{"compound": "Co3Ni2", "space_group": "C2/m", "method": "LDA", "remark": "doubtful: it includes the strain energy of another functional's geometry", "ΔHf [eV atom⁻¹]": 0.01}
{"compound": "CdPbAs2", "space_group": "P-4m2", "method": "PBEsol", "ΔHf [eV atom⁻¹]": 0.07}
{"compound": "Cd2Zn2Se3Te", "space_group": "Cm", "system": "-4.5% isotropic strain within the (001) plane", "method": "r2SCAN", "largest Zn–ligand distance in the first coordination shell [Å]": 2.599, "εzz (z normal to the (001) plane) [%]": 4.627}
{"compound": "Hf3CN2", "space_group": "C2/m", "system": "-2% isotropic strain within the (001) plane", "method": "r2SCAN", "electronic density of states near the Fermi level (within about 0.4 eV) [states/eV per atom]": 0.235, "E_strained − E_unstrained [meV per atom]": 20.43, "mean in-plane stress (negative in compression) [GPa]": -14.22}
{"compound": "SiZrO4", "space_group": "P-4m2", "method": "PBEsol", "atomic volume [Å³ per atom]": 10.0, "experimental value": "SiZrO4 (I41/amd): volume = 10.94 Å³/atom (diffraction)"}
{"compound": "trigonal Te", "space_group": "P3_221", "method": "r2SCAN", "shear modulus (VRH average) [GPa]": 11.37, "Hill Young's modulus EH [GPa]": 27.70, "elastic modulus C11 [GPa]": 20.82, "elastic modulus C12 [GPa]": 5.43, "elastic modulus C13 [GPa]": 16.80, "experimental value": "shear modulus = 16 GPa (trigonal), Young's modulus = 41.4 GPa, C11 = 33 GPa (single crystal), C12 = 8.6 GPa (trigonal, single crystal), C13 = 25 GPa (trigonal, adiabatic)"}
{"compound": "HgO", "space_group": "P63mc", "method": "PW91", "bulk elastic modulus [GPa]": 75, "experimental value": "HgO (Pnma): bulk modulus = 44 GPa"}
{"compound": "MgZn7O8", "space_group": "Pm", "system": "+0.8% strain applied along the [010] axis", "method": "PBE", "calculated smallest direct gap [eV]": 0.971}
{"compound": "VO", "space_group": "R-3m", "system": "-1% strain applied along the [0001] axis", "method": "PBE+U", "magnetization M [μB/atom]": 0.00}
{"compound": "BaCaC2O6", "space_group": "R-3m", "method": "PBEsol+D3(BJ)", "atomic volume [Å³ per atom]": 13.6, "experimental value": "BaCaC2O6 (P21): volume = 13.45 Å³/atom (diffraction)"}
{"compound": "willemite-II Si3N4", "space_group": "I-43d", "method": "PBE", "lowest zone-center optical phonon frequency (negative if imaginary) [cm-1]": 277.1, "mean electronic dielectric constant ε∞": 4.692, "directionally averaged long-wavelength refractive index": 2.166, "ne − no": 0.000, "experimental value": "Si3N4 (amorphous): refractive index = 2.05 (infrared); Si3N4 (phase not stated): electronic permittivity = 4"}
{"compound": "Nb2TiWO8", "space_group": "Cm", "system": "-0.75% strain applied along the [001] axis", "method": "PBEsol", "calculated electronic band gap [eV]": 0.00}
{"compound": "NbReS3Se", "space_group": "P3m1", "method": "PBE+D3(BJ)", "electronic density of states near the Fermi level (within about 0.2 eV) [states/eV per atom]": 0.757}
{"compound": "Cs4Ti2S5", "space_group": "Cm", "method": "PBEsol", "magnetization M [μB/atom]": 0.00}
{"compound": "Nb2O5", "space_group": "I4/mmm", "method": "PBEsol", "CBM effective mass [m_0]": 0.37, "experimental value": "Nb2O5 (α): electron mass = 4 m_e (oxygen-deficient, n-type, Seebeck effect)"}
{"compound": "Zr2TaN3", "space_group": "P-3m1", "method": "AM05", "calculated electronic band gap [eV]": 0.00}
{"compound": "cubic WO3", "system": "(001) biaxial strain, ε∥ = +1%, ε⊥ = 0", "method": "PBE", "remark": "without LO-TO splitting", "highest Γ-point phonon frequency [cm-1]": 553}
{"compound": "ZnTe", "space_group": "F-43m", "system": "+2.4% biaxial strain in the (001) plane", "method": "BLYP+D3", "atomic volume [Å³ per atom]": 30.0, "experimental value": "unstrained ZnTe (F-43m): volume = 28.22 Å³/atom (diffraction)"}
{"compound": "10H-ZnS", "space_group": "P6_3mc", "method": "r2SCAN", "calculated smallest direct gap [eV]": 2.733, "experimental value": "ZnS (sphalerite, F-43m): band gap = 3.54 eV (298 K)"}
{"compound": "HfSiC2", "space_group": "P6_3mc", "method": "SevenNet-l3i5 (machine-learned potential)", "lowest zone-center optical phonon frequency (negative if imaginary) [cm-1]": 48.47}
{"compound": "zincblende BeO", "method": "PBE", "cell parameter a [Å]": 3.829, "crystallographic density Dx [g/cm^3]": 2.960, "mean nearest-neighbor separation [Å]": 1.658, "shortest O–neighbor distance in the first coordination shell [Å]": 1.658, "largest O–ligand distance in the first coordination shell [Å]": 1.658, "experimental value": "BeO (alpha, hexagonal, P63mc): density = 3 g/cm³"}
{"compound": "Zn2SnGeO6", "space_group": "R3", "system": "-1.5% biaxial strain in the (0001) plane", "method": "PBE", "atomic volume [Å³ per atom]": 10.6}
{"compound": "SiGe", "space_group": "P3m1", "method": "PBEsol", "calculated smallest direct gap [eV]": 0.415}
{"compound": "Pb2TiMoO6", "space_group": "Fm-3m", "method": "PBEsol", "electronic density of states near the Fermi level (within about 0.2 eV) [states/eV per atom]": 0.409}